Compound & Symmetry & System & Method & Result & measured \\
\hline
BiPd6La & Fm-3m & - & r²SCAN & density 11.49 g/cm^3; cohesive energy per atom 4.36 eV per atom; DOS at the Fermi level 0.461 per eV per atom & - \\
CuAcBa2Se4 & Cmc2_1 & - & r2SCAN+rVV10 & formation energy from the elements -1.96 eV per atom & - \\
double perovskite IrCuSr2O6 & - & - & GGA-PBEsol & largest site-resolved magnetic moment 0.87 μ_B; saturation magnetic polarisation Js 0.00 T; absolute value of the spin polarization at EF 0.0 %; energy gain of the FM state over the most stable alternative spin configuration -14 meV per magnetic atom & - \\
Mo2Nb2GdH5 & I4/mmm & - & r²SCAN & formation energy from the elements -0.27 eV per atom & - \\
barium hexafluoroarsenate & P-4m2 & - & r²SCAN & electronic part of the relative permittivity at the r²SCAN level 1.91 & - \\
TiICl2 & C2/m & bands: r2scan, kelvin: 600 & r2SCAN+DMFT on the frontier bands at 600 K & instantaneous on-site magnetic moment along a single axis from dynamical mean-field theory applied to the frontier bands 1 μ_B & - \\
Na2CoC2O6 & R-3 & - & r2SCAN+U & total magnetic moment per atom 0.00 Bohr magnetons per atom & - \\
plumbic oxide & Pnma & - & r2SCAN+rVV10 & V/N 14.0 Å³/atom & PbO2 (P42/mnm): volume = 13.88 Å³/atom (diffraction) \\
Be13Ni4Hf2 & C2/m & - & r²SCAN & total magnetic moment per atom 0.00 Bohr magnetons per atom & - \\
Ga4Mo & Im-3m & - & r²SCAN & formation energy from the elements -0.17 eV per atom & - \\
B2 CoSc & - & - & r²SCAN & largest site-resolved magnetic moment 1.18 μ_B; saturation magnetic polarisation Js 0.00 T; absolute value of the spin polarization at EF 0.0 %; energy gain of the FM state over the most stable alternative spin configuration -22 meV per magnetic atom & - \\
cesium hexafluoroniobate(V) & R3m & - & GGA-PBE & formation energy from the elements -3.16 eV per atom & - \\